Computed values

[r2SCAN+SOC] SnPtS₂Te₂ (110) surface (Imm2, no. 44), 10.8 Å slab: VBM depth below vacuum = 5.22 eV
[r2SCAN] Mg₂Zn₂STe₃ (Pm, no. 6), iodine on the sulfur site (I_S), 1 of 4 replaced (remark: doubtful): ΔE_sub = 2.18 eV
[HSEsol] Ni₁₀PbSiAs₂ (I4/mmm, no. 139): volume per atom = 12.0 A^3/atom
[PBEsol+SOC] PrIrGe (010) surface (Pnma, no. 62), 4.4 Å slab: calculated electronic band gap = 0.00 eV
[HSE06@PBE] wurtzite BP (P63mc), (10-10) surface, 13.8 Å film: calculated smallest valence-to-conduction band gap at the same k-point = 2.260 eV [measured: BP (F-43m): smallest direct gap = 4.25 eV (film, photo- and electroreflectance)]
[r2SCAN] Ge₆SiC (P1, no. 1), neutral vacancy on the carbon sublattice (V_C), 32-atom supercell, referenced to the pure elements (remark: doubtful: it includes the strain energy of another functional's geometry): ΔE_f = -0.99 eV
[r2SCAN+rVV10] AgRhGeS₄ (Imma, no. 74), neutral sulfur on the germanium site (S_Ge), 28-atom supercell, referenced to the pure elements: ΔE_f = 2.81 eV
[HSE06] Pb₄SnS₃Se₂ (010) surface (Cm, no. 8), 6.3 Å slab: surface energy σ = 0.39 J m-2
[r2SCAN] Na3Mn2SbO6 (C2/m): calculated max. energy gap near E_F = 1.236 eV, calculated highest occupied to lowest unoccupied eigenvalue gap = 1.236 eV
[PBEsol] Ag₇Sn (Fm-3m, no. 225), neutral interstitial silver (Agᵢ), 32-site supercell (remark: doubtful): density of states N(E) averaged over approximately E_F ± 0.4 eV = 0.298 states/eV per atom
[SCAN+rVV10] CaNi₂Ga (P6₃/mmc, no. 194), neutral nickel on the gallium site (Ni_Ga), 32-site supercell: density of states N(E) averaged over approximately E_F ± 0.4 eV = 0.645 states/eV per atom
[DSH] baddeleyite-type TaNO: calculated max. energy gap near E_F = 3.406 eV, calculated highest occupied to lowest unoccupied eigenvalue gap = 3.406 eV [measured: band gap = 2.5 eV (approximate value)]